monoclinic In2GaAlSb4 [#6]
functional: PBEsol
E_form: -0.08 eV per atom

melonite (NiTe2), ε_[0001] = -3%, uniaxial
functional: PBE+D3(BJ)
density of states N(E) averaged over approximately E_F ± 0.2 eV: 0.512 states/eV per atom
mean magnitude of the group velocity on the Fermi surface: 6.055 10⁵ m/s
longitudinal stress in uniaxial tension (+) or compression (−): -2.169 GPa

BaV6O16 [Amm2]
functional: PBE+U
net spin moment: 0.00 μB per atom

tetragonal Ge3C [#115]
functional: PET-OMAD-S (machine-learned potential)
average volume per atom: 16.8 A^3/atom

rhombohedral CdIn4As4Te [#160]
functional: PBE
lowest q = 0 optical phonon frequency ν_opt (minus sign if imaginary): 25.16 cm⁻¹

hexagonal SnGe3 [#186], ε_[0001] = +3%, uniaxial
functional: r2SCAN
lattice constant a: 4.153 Å
length of lattice vector c: 14.11 Å
D_calc: 5.305 g/cm^3
mean nearest-neighbour (NN) spacing: 2.530 Å
minimum first-shell coordination distance d_min of Ge: 2.491 Å
first-shell Ge bond distance (max.): 2.723 Å

tetragonal Na3AuBr4 [#139]
functional: PET-OMAD-S (machine-learned potential)
average volume per atom: 24.9 A^3/atom

monoclinic Co2Ni2GeSi3 [#6]
functional: AM05
density of states N(E) averaged over approximately E_F ± 0.2 eV: 0.363 states/eV per atom

ZrTi3Si4 [Pm], +0.5% biaxial strain in the (001) plane
functional: LDA
density of states N(E) averaged over approximately E_F ± 0.2 eV: 0.297 states/eV per atom
total energy per atom referenced to zero strain: 0.478 meV/atom
mean in-plane normal stress in the tension-positive convention: 1.471 GPa

tetragonal SrCaZrTiO6 [#112]
functional: rigid-ion Morse (force field)
average volume per atom: 12.7 A^3/atom

trigonal Ru4Ir3 [#156], ε_[11-20] = +0.75%, uniaxial
functional: PBEsol
lattice constant a: 2.708 Å
length of lattice vector c: 30.07 Å
D_calc: 16.98 g/cm^3
mean nearest-neighbour (NN) spacing: 2.633 Å
minimum first-shell coordination distance d_min of Ir: 2.640 Å
first-shell Ir bond distance (max.): 2.728 Å

orthorhombic Tb2EuPd3 [#62]
functional: PBE+U
E_form: -0.79 eV per atom

hexagonal NaCl [#194], wurtzite starting geometry
functional: PBE
low-frequency dielectric constant: 4.6
expt.: NaCl (phase not stated): static permittivity 5.9 (at 60 Hz)

hexagonal MoSb [#194], keeping the CrSb lattice
functional: LDA
net spin moment: 0.00 μB per atom

δ-TiN
functional: PBE
average volume per atom: 9.6 A^3/atom
expt.: volume 9.51 Å³/atom (diffraction)

trigonal TaReS3Se [#156]
functional: rSCAN
remark: doubtful: it includes the strain energy of another functional's geometry
E_form: -0.70 eV per atom

HfPtSSe3, sheet
functional: PBE
remark: doubtful
ionization potential: 5.35 eV

LiGaO2 [P4/mmm], -1.6% uniaxial strain along [001]
functional: LDA
average volume per atom: 7.9 A^3/atom
expt.: unstrained LiGaO2 (Pna21): volume 10.75 Å³/atom (diffraction)

tetragonal W3MoO12 [#123], (110) in-plane biaxial strain of +2%
functional: HSE06@PBE
calculated minimum vertical band gap: 1.874 eV

FeCo2Ni [P4/mmm], +1% uniaxial strain along [100]
functional: LDA
remark: doubtful
density of states N(E) averaged over approximately E_F ± 0.2 eV: 1.086 states/eV per atom

triclinic In2GaAl3P2N4 [#1], (001) in-plane biaxial strain of +2.4%
functional: rev-vdW-DF2
electron effective mass m*: 0.13 mₑ

WC-type MoN [#187], (0001) biaxial strain, ε_∥ = +3%, ε_⊥ = 0
functional: PET-OMat-S (machine-learned potential)
lowest q = 0 optical phonon frequency ν_opt (minus sign if imaginary): 302.5 cm⁻¹

cubic TiTaCu2 [#225]
functional: PBE
E_form: 0.09 eV per atom

PbSrHf2O6 [Amm2]
functional: r2SCAN
hole conductivity effective mass (directional harmonic mean): 1.496 mₑ